Computed values

cubic Np2C3 [I-43d] by r2SCAN -> maximum spin moment within an atomic sphere 3.00 Bohr magnetons, average spin splitting in the highest 1 eV of occupied states 0.021 eV, average spin splitting within 1 eV above the conduction band minimum 0.030 eV, maximum current spin polarization 15 %, energy difference E_non-AM − EAM between the most stable non-altermagnetic and altermagnetic orders 3.2 meV per magnetic atom
CoTiF6 [C2/m] by r²SCAN+U -> maximum spin moment within an atomic sphere 2.66 Bohr magnetons
CaY2ScCo [P4/mmm] by r2SCAN -> maximum spin moment within an atomic sphere 0.59 Bohr magnetons
trigonal Rb2LiFeH6 [P-3m1] by r2SCAN -> maximum spin moment within an atomic sphere 0.87 Bohr magnetons
KNa2NiO2 [P21/c] by r2SCAN -> maximum spin moment within an atomic sphere 0.83 Bohr magnetons, energy difference E_non-AM − EAM between the most stable non-altermagnetic and altermagnetic orders -1.8 meV per magnetic atom
CsGdTe2 [R-3m] by r²SCAN+rVV10 -> maximum spin moment within an atomic sphere 7.03 Bohr magnetons
Y4ScMg3 [P4/mmm] by r2SCAN -> maximum spin moment within an atomic sphere 0.28 Bohr magnetons
monoclinic Cr2P3O10 [P21/m] by r²SCAN+U -> maximum spin moment within an atomic sphere 2.77 Bohr magnetons, energy difference E_non-AM − EAM between the most stable non-altermagnetic and altermagnetic orders -14 meV per magnetic atom
Ag3Mg2RuO6 [C2/m] by r2SCAN -> maximum spin moment within an atomic sphere 1.61 Bohr magnetons
Na2NpS3 [C2/m] by r2SCAN -> maximum spin moment within an atomic sphere 2.94 Bohr magnetons
monoclinic Gd(SO4)(OH) [P21/c] by r2SCAN -> maximum spin moment within an atomic sphere 6.88 Bohr magnetons, energy difference E_non-AM − EAM between the most stable non-altermagnetic and altermagnetic orders -0.6 meV per magnetic atom
orthorhombic Ba2ZnNpS5 [Cmc21] by r²SCAN+rVV10 -> maximum spin moment within an atomic sphere 2.91 Bohr magnetons, energy difference E_non-AM − EAM between the most stable non-altermagnetic and altermagnetic orders -0.4 meV per magnetic atom
tetragonal Ba5Al [P4/mmm] by r2SCAN -> maximum spin moment within an atomic sphere 0.22 Bohr magnetons
monoclinic AgCuGaF6 [C2/c] by r²SCAN+U -> maximum spin moment within an atomic sphere 0.81 Bohr magnetons
V5Mn [C2/m] by r2SCAN -> maximum spin moment within an atomic sphere 1.13 Bohr magnetons
orthorhombic V2IrPd3 [Pmm2] by r2SCAN -> maximum spin moment within an atomic sphere 1.38 Bohr magnetons
Li3FeSiO5 [Pna21] by r²SCAN+U -> maximum spin moment within an atomic sphere 3.73 Bohr magnetons, energy difference E_non-AM − EAM between the most stable non-altermagnetic and altermagnetic orders -1.5 meV per magnetic atom
orthorhombic Gd2B3C2 [Cmmm] by r2SCAN -> maximum spin moment within an atomic sphere 6.99 Bohr magnetons
monoclinic Tl2MoF5 [C2/c] by r²SCAN+U -> maximum spin moment within an atomic sphere 1.73 Bohr magnetons, average spin splitting in the highest 1 eV of occupied states 0.034 eV, average spin splitting within 1 eV above the conduction band minimum 0.021 eV, energy difference E_non-AM − EAM between the most stable non-altermagnetic and altermagnetic orders 0.0 meV per magnetic atom
tetragonal Sc4FeIr3 [I4/mmm] by r2SCAN -> maximum spin moment within an atomic sphere 2.38 Bohr magnetons
Zr6VTe2 [P-62m] by r2SCAN -> maximum spin moment within an atomic sphere 1.47 Bohr magnetons
rhombohedral Ti8TaNb6 [R-3] by r2SCAN -> maximum spin moment within an atomic sphere 0.38 Bohr magnetons
monoclinic RbFeTe2 [C2/c] by r²SCAN+rVV10 -> maximum spin moment within an atomic sphere 3.33 Bohr magnetons
orthorhombic Mg3VO4 [Cmmm] by r²SCAN+U -> maximum spin moment within an atomic sphere 2.20 Bohr magnetons
orthorhombic CsYCoS3 [Cmcm] by r²SCAN+rVV10 -> maximum spin moment within an atomic sphere 2.26 Bohr magnetons
tetragonal FeRhAl2 [P4/mmm] by r2SCAN -> maximum spin moment within an atomic sphere 2.14 Bohr magnetons
MnCr2Ti3(PO4)6 [P1] by r²SCAN+U -> maximum spin moment within an atomic sphere 4.13 Bohr magnetons
L21 Fe2TaGa by r2SCAN -> maximum spin moment within an atomic sphere 1.99 Bohr magnetons
orthorhombic Mg2Co5CuB2 [Pbam] by r2SCAN -> maximum spin moment within an atomic sphere 1.15 Bohr magnetons, average spin splitting in the highest 1 eV of occupied states 0.021 eV, average spin splitting within 1 eV above the conduction band minimum 0.035 eV, maximum current spin polarization 25 %
tetragonal K2PdF5 [P4/mmm] by r2SCAN -> maximum spin moment within an atomic sphere 0.41 Bohr magnetons
tetragonal GdLuCu2O2S2 [P4mm] by r2SCAN -> maximum spin moment within an atomic sphere 6.84 Bohr magnetons
orthorhombic Ba4Ru3O10 [Cmce] by r2SCAN -> maximum spin moment within an atomic sphere 1.08 Bohr magnetons, energy difference E_non-AM − EAM between the most stable non-altermagnetic and altermagnetic orders -72 meV per magnetic atom [measured: ordered moment = 1 μB (for Ru, neutron powder diffraction)]